SrI2 (space group Pnma, orthorhombic) / rev-vdW-DF2 / theoretical E_gap: 3.64 eV
Na2Si2O5 (space group Cc) / HSE06 / theoretical E_gap: 6.09 eV
LiCa4B3N6 (space group Im-3m, cubic) / HSE06 / theoretical E_gap: 3.37 eV
Th3P2N2 (space group R-3m) / HSE06 / theoretical E_gap: 1.43 eV
BaMgBiCl (space group P4/nmm, tetragonal) / HSE06 / theoretical E_gap: 1.59 eV
Zn2(TeO3)Br2 (space group Pccn) / HSE06 / theoretical E_gap: 4.55 eV
Sr2TiGeO6 (space group P4/mmm, tetragonal) / HSE06 / theoretical E_gap: 4.10 eV
Hg2GeSe4 (space group I-4, tetragonal) / r2SCAN / theoretical E_gap: 0.81 eV; vs experiment: band gap 1.17 eV (low-temperature tetragonal)
Mg2CdAs2 (space group P3m1, trigonal), start: r²SCAN / GW (G0W0@r²SCAN) / theoretical E_gap: 1.20 eV
AgZnInSe3 (space group Cm, monoclinic) / r²SCAN+rVV10 / theoretical E_gap: 0.37 eV
CrPSe3 (space group C2/m, monoclinic) / HSE06 / theoretical E_gap: 0.97 eV
CsBe2(BO3)F2 (space group R32) / HSE06 / theoretical E_gap: 7.82 eV; vs experiment: optical gap 8.23 eV (UV absorption edge)
BaMg2Bi2 (space group P-3m1) / r²SCAN+rVV10 / theoretical E_gap: 1.05 eV
OsGe2 (space group C2/m) / HSE06 / theoretical E_gap: 0.21 eV
KInS2 (space group R-3m, rhombohedral) / HSE06 / theoretical E_gap: 3.01 eV
NaSb2O2Cl3 (space group C2/m, monoclinic) / r²SCAN+rVV10 / theoretical E_gap: 2.34 eV
Pb3GeS4 (space group Pm-3m, cubic) / r2SCAN / theoretical E_gap: 0.13 eV
SnI2Cl6 (space group P-1) / rev-vdW-DF2 / theoretical E_gap: 0.79 eV
CsCeCuS3 (space group Cmcm) / r2SCAN / theoretical E_gap: 0.82 eV
K2BeB2O5 (space group C2, monoclinic) / r2SCAN / theoretical E_gap: 4.46 eV
wurtzite TlP / HSE06 / theoretical E_gap: 0.00 eV
Rb2MoO4 (space group C2/m) / HSE06 / theoretical E_gap: 5.97 eV
SrCu2Ge (space group R-3m) / PBEsol / theoretical E_gap: 0.00 eV
NbOBr3 (space group P-42_1m, tetragonal) / r²SCAN+rVV10 / theoretical E_gap: 2.23 eV
K2SrZn2O4 (space group C2/m) / r2SCAN / theoretical E_gap: 2.47 eV
TlSnCl3 (space group R3c, rhombohedral) / HSE06 / theoretical E_gap: 2.68 eV
Cd2(SO4)S (space group I-42d) / HSE06 / theoretical E_gap: 4.13 eV
SrCd2Sb2 (space group P-3m1, trigonal) / G0W0 with spin-orbit coupling / theoretical E_gap: 0.42 eV
Pt5Al2B (space group I-42m) / r2SCAN / theoretical E_gap: 0.00 eV
ScZr2NbC4 (space group I4/mmm) / r2SCAN / theoretical E_gap: 0.00 eV
SrZn2P2 (space group P-3m1) / HSE06 / theoretical E_gap: 1.47 eV; vs experiment: band gap 1.7 eV (powder, diffuse reflectance)
CsTlC4O4 (space group Cm) / DD-r²SCANH with spin-orbit coupling / theoretical E_gap: 4.83 eV